Computed values

When a (1 0 0) slab of Fe2Co5Si [Pbam, No. 55] (film 4.8 angstroms in thickness) is calculated with r2SCAN, the work function is 4.4 eV. We ran r2SCAN on a (1 0 0) slab of In2AlPSb2 [I-4m2, No. 119] (film 8.8 angstroms in thickness) and found that its surface energy is 0.6 J/m2. We ran r2SCAN on fluorine replacing oxygen (F(O)) (4-fold site) in CaTiO3 [Imma, No. 74] (substitution level 1/24) and found that its calculated widest gap near the Fermi level is 2.827 eV and its calculated gap between filled and empty levels is 0.000 eV. Experiment gives undoped CaTiO3 (Pnma) a band gap of 3.2 eV (powder, 295 K, UV-vis absorption). We ran r2SCAN on a (1 0 0) slab of CaNiSiGe2 [I4mm, No. 107] (film 4.2 angstroms in thickness) and found that its work function is 4.2 eV. When a (3 1 1) slab of bcc Au (film 6.4 angstroms in thickness) is calculated with HISS, the density of states within about 0.2 eV of the Fermi level is 0.236 states/eV per atom. We ran r2SCAN+D3(BJ)+SOC on a (11-20) slab of ordered ScP0.5As0.5 [R-3m, No. 166] (film 3.8 angstroms in thickness) (remark: doubtful: it includes the strain energy of another functional's geometry) and found that its surface energy is 1.5 J/m2. When a (0 0 1) slab of CeRuSn [C2/m, No. 12] (film 19.2 angstroms in thickness) is calculated with LDA, the work function is 4.3 eV. When Mn23C6 [Fm-3m, No. 225] is calculated with r2SCAN (remark: doubtful), the lattice constant a is 10.51 Å. Measurements on Mn23C6 (Fm-3m) find a = 10.61 Å (Cr23C6 type, X-ray diffraction).